## monoclinic Hg1 Se2 Sn1 in Cm, #8
PET-OMat-S+D3(BJ) (machine-learned potential) results
lowest zone-center optical phonon frequency (negative if imaginary): 35.72 cm⁻¹

## monoclinic BaGa2O4 (barium gallate) in Cc, #9
PBEsol results
electron effective mass m*: 0.36 m₀

## pseudobrookite magnesium dititanate
PBEsol results
lattice constant a: 3.728 Å
unit-cell parameter b: 9.715 Å
lattice parameter c: 9.991 Å
crystal density: 3.672 g/cm3
average nearest-neighbor distance: 1.887 Å
shortest O–neighbor distance in the first coordination shell: 1.806 Å
measured: a = 3.739, b = 9.719, c = 10.016 Å (powder XRD, on the paper's own axes), density = 3.58 g/cm³

## monoclinic Ge1 In4 O8 in C2/m, #12
LDA results
E_f: -1.7 eV atom⁻¹

## monoclinic Hf1 N5 Zr4 in C2/m, #12, applied [010]–[100] shear of +1.5%
PBE results
density of states N(E) averaged over approximately E_F ± 0.2 eV: 0.341 states/eV per atom
E_strain: 1.648 meV per atom
shearing stress (τ): 2.943 GPa

## tetragonal Cu3VO4 (copper(I) vanadate) in I-42m, #121, at a pressure of 4 GPa
PBE results
mean atomic volume: 12 A^3/atom

## orthorhombic Ag1 Hf2 in Cmcm, #63
PBEsol results
remark: doubtful: it includes the strain energy of another functional's geometry
E − E(I4/mmm ordering): 185.5 meV per atom

## Na2MoO4 in Fd-3m, +1% uniaxial strain along [001]
r2SCAN results
lowest zone-center optical phonon frequency (negative if imaginary): 117.3 cm⁻¹
direction-averaged optical dielectric constant: 2.800
static refractive index n(0) averaged over directions: 1.673
optical anisotropy Δn (n_e − n_o): 0.005
measured: unstrained Na2MoO4 (Fd-3m): refractive index = 1.714

## orthorhombic Cd4 S1 Se3 in Pmmm, #47
PBE results
E_f: -0.5 eV atom⁻¹

## monoclinic Nb1 S4 W1 in Cm, #8, biaxial ε_∥ = -1.2%, (100) plane
PBE+D3(BJ) results
mean atomic volume: 17 A^3/atom

## cubic BaB6 (barium hexaboride) in Pm-3m, #221
CHGNet 0.3.0 (machine-learned potential) results
lowest zone-center optical phonon frequency (negative if imaginary): 167.5 cm⁻¹

## rhombohedral Al2 Bi1 Lu1 O6 in R3, #146, (0001)-plane biaxial strain: +2.4%, cell clamped out of plane
PBE results
electron effective mass m*: 0.48 m₀

## cubic Nb1 O3 Sn1 in Pm-3m, #221
MACE-MPA-0 (machine-learned potential) results
longitudinal sound velocity v_l (polycrystalline): 6.368 km s⁻¹
transverse acoustic velocity v_T in polycrystalline form: 2.694 km s⁻¹
Debye temperature from elastic constants: 376.6 K

## trigonal S3 Se1 Sn1 Ti1 in P3m1, #156, (0001)-plane biaxial strain: +2.4%, cell clamped out of plane
HSE06 results
remark: doubtful: the step to a band edge, which was taken from another method's bands, may not hold here
calculated electronic band gap: 0.8 eV

## PtOS in P4/nmm, on the lattice of ZrOS
PET-OMat-S (machine-learned potential) results
lowest zone-center optical phonon frequency (negative if imaginary): -339.0 cm⁻¹

## hexagonal Hf1 Mo1 N2 in P-6, #174
PBEsol results
density of states N(E) averaged over approximately E_F ± 0.4 eV: 0.187 states/eV per atom

## rhombohedral Mn2 O6 Sn1 Ti1 in R3, #146
PBE results
hole eff. mass (directional harmonic avg.): 1.523 m₀
maximum site-projected spin moment: 4.288 μB

## orthorhombic Hf2 Mg3 O7 in Cmc2_1, #36, biaxial ε_∥ = +1.5%, (001) plane
MACE-MPA-0 (machine-learned potential) results
E_strain: 4.500 meV per atom
mean in-plane normal stress in the tension-positive convention: 4.100 GPa

## rhombohedral Hf1 N4 Nb3 in R-3m, #166
PBEsol results
density of states N(E) averaged over approximately E_F ± 0.2 eV: 0.427 states/eV per atom

## tetragonal Al1 Ga4 N5 in I-4, #82
WC results
calculated minimum direct band gap: 2.270 eV
measured: Al0.2Ga0.8N (alloy, P63mc): optical gap = 3.88 eV (film, n-type, on sapphire, from transmission cut-off near 320 nm, nominal composition, optical transmission)

## monoclinic Ge1 N8 Si5 in Pm, #6, (010)-plane biaxial strain: +1%, cell clamped out of plane
HSE06@PBE results
calculated electronic band gap: 5.5 eV

## alpha-potassium bifluoride in I4/mcm, #140
PBEsol results
lattice constant a: 5.622 Å
lattice parameter c: 6.743 Å
crystal density: 2.434 g/cm3
average nearest-neighbor distance: 1.545 Å
shortest H–neighbor distance in the first coordination shell: 1.148 Å
distance from H to its farthest first-shell neighbor: 1.148 Å
measured: a = 5.67, c = 6.81 Å (tetragonal), density = 2.37 g/cm³ (tetragonal, 298 K)

## orthorhombic Rb2S3 (rubidium trisulfide) in Cmc2_1, #36
PBE results
lowest zone-center optical phonon frequency (negative if imaginary): 40.39 cm⁻¹

## monoclinic Ge3 O8 Si1 in C2/m, #12
PBEsol results
hole eff. mass (directional harmonic avg.): 1.276 m₀